{"compound": "chromium(VI) oxide", "space_group": "Ama2", "system": "-3.6% biaxial strain in the (001) plane", "method": "PBE+D3(BJ)", "atomic volume [A^3/atom]": 13.9, "measured": "unstrained CrO3 (Ama2): volume = 14.71 Å³/atom (diffraction)"}
{"compound": "CaMnPb2 intermetallic", "space_group": "I-4m2", "system": "+2% biaxial strain in the (001) plane", "method": "SevenNet-l3i5 (machine-learned potential)", "atomic volume [A^3/atom]": 27.0}
{"compound": "ordered Mg0.5Zn0.5O", "space_group": "P3m1", "system": "P3m1 order with 38% unlike pairs", "method": "MACE-MPA-0+D3(BJ) (machine-learned potential)", "atomic volume [A^3/atom]": 12.0}
{"compound": "STO", "space_group": "P4mm", "method": "rigid-ion Morse (force field)", "remark": "doubtful", "atomic volume [A^3/atom]": 12.1, "measured": "SrTiO3 (Pm-3m): volume = 11.85 Å³/atom (diffraction)"}
{"compound": "NaCl-type magnesium selenide", "method": "DFT (PBEsol)", "atomic volume [A^3/atom]": 20.2}
{"compound": "Ca5As3H", "space_group": "P63/mcm", "method": "PET-OMAD-S (machine-learned potential)", "atomic volume [A^3/atom]": 22.1}
{"compound": "CuAu-I ordered In0.5Ga0.5As", "system": "+1.5% biaxial strain in the (001) plane", "method": "PET-MAD-S 1.6 (machine-learned potential)", "atomic volume [A^3/atom]": 25.9}
{"compound": "BaSrRu2O6", "space_group": "P4/mmm", "method": "MACE-MPA-0 (machine-learned potential)", "atomic volume [A^3/atom]": 13.0}
{"compound": "α-quartz silicon dioxide", "space_group": "P3121", "method": "revPBE", "atomic volume [A^3/atom]": 13.3, "measured": "volume = 12.55 Å³/atom (diffraction)"}
{"compound": "face-centered cubic platinum", "method": "GFN1-xTB (tight binding)", "atomic volume [A^3/atom]": 17.3, "measured": "volume = 15.09 Å³/atom (diffraction)"}
{"compound": "CsCl-type SiCo", "space_group": "Pm-3m", "method": "DFT (r2SCAN)", "atomic volume [A^3/atom]": 10.5}
{"compound": "platinum nickel silicide PtNi5Si3", "space_group": "Amm2", "method": "DFT (r2SCAN)", "remark": "doubtful: it relaxed to a cell whose proportions differ from the given one's by over 8%", "atomic volume [A^3/atom]": 11.7}
{"compound": "Nb4SiCN2", "space_group": "C2/m", "system": "+4.5% biaxial strain in the (001) plane", "method": "SevenNet-0 (machine-learned potential)", "atomic volume [A^3/atom]": 13.9}
{"compound": "nickel", "space_group": "Im-3m", "method": "MEAM (force field)", "atomic volume [A^3/atom]": 10.9, "measured": "Ni (Fm-3m): volume = 10.94 Å³/atom (293 K, diffraction)"}
{"compound": "lithium silver fluoride LiAg2F6", "space_group": "P321", "method": "DFT (PBEsol)", "atomic volume [A^3/atom]": 13.2}
{"compound": "ZrS2", "space_group": "P-3m1", "system": "-1.5% biaxial strain in the (0001) plane", "method": "PBE+D3(BJ)", "atomic volume [A^3/atom]": 21.3}
{"compound": "AuSi2N3", "space_group": "Cmc21", "method": "DFT (PBEsol)", "atomic volume [A^3/atom]": 11.2}
{"compound": "ordered InP0.2As0.8", "space_group": "I-4", "system": "+1% biaxial strain in the (001) plane", "method": "GFN1-xTB (tight binding)", "atomic volume [A^3/atom]": 27.9}
{"compound": "BiOBr", "space_group": "Pnma", "method": "r2SCAN+D3(BJ)", "atomic volume [A^3/atom]": 21.8, "measured": "BiOBr (P4/nmm): volume = 20.64 Å³/atom (diffraction)"}
{"compound": "NaCaNbBiO6", "space_group": "F-43m", "method": "DFT (PBEsol)", "atomic volume [A^3/atom]": 14.1}
{"compound": "Al3PAs2", "space_group": "I-4m2", "system": "-1.5% uniaxial strain along [100]", "method": "RPBE", "atomic volume [A^3/atom]": 22.9}
{"compound": "PdIn", "space_group": "Pm-3m", "system": "at 7.5 GPa", "method": "PET-MAD-S 1.6 (machine-learned potential)", "atomic volume [A^3/atom]": 16.6}
{"compound": "Hg2AsF", "space_group": "R-3m", "system": "at 10 GPa", "method": "DFT-LDA", "atomic volume [A^3/atom]": 16.0}
{"compound": "delta′-niobium mononitride", "method": "DFT (PBEsol)", "atomic volume [A^3/atom]": 10.4, "measured": "volume = 10.55 Å³/atom (diffraction)"}